Computed values

| compound | symmetry | method | remark | result | expt. |
|---|---|---|---|---|---|
| cadmium mercury telluride (Cd₂Hg₅Te₇) | R3m, No. 160 | DFT-PBEsol | - | E_f -0.21 eV/atom | - |
| cubic silver tantalate | - | revPBE | - | calculated energy band gap 1.86 eV | - |
| scandium aluminum gallium oxide (ScAlGa₂O₆) | Cm, No. 8 | PBEsol0 | - | calculated energy band gap 5.49 eV | - |
| indium(III) nitride (InN) | - | DFT-PBE | without LO-TO splitting | ω_max(Γ) 539 1/cm | InN (F-43m): highest zone-centre phonon = 457 cm⁻¹ (film, Raman scattering) |
| Zr4CdSnC2 | P-6m2 | TPSS | doubtful: it includes the strain energy of another functional's geometry | E_f -0.78 eV/atom | - |
| NaLiAl2O4 | C2/m | DFT-r2SCAN | doubtful | hole eff. mass (directional harmonic avg.) 2.442 m₀ | - |
| Al5Co2MnPtCu | Pm | PET-OMat-S (machine-learned potential) | - | arithmetic mean of the Voigt and Reuss shear moduli 56.73 GPa; E_VRH 149.2 GPa; νH 0.315; polycrystalline longitudinal sound velocity 5.357 km s⁻¹; aggregate shear-wave velocity VS 2.782 km s⁻¹; θD from elastic constants 396.0 K | - |
| Ni9Ga3C | P4/mmm | DFT-PBE | - | a 3.720 Å; unit-cell edge length c 10.61 Å; D_calc 8.481 g cm⁻³; average nearest-neighbour interatomic distance 2.246 Å | - |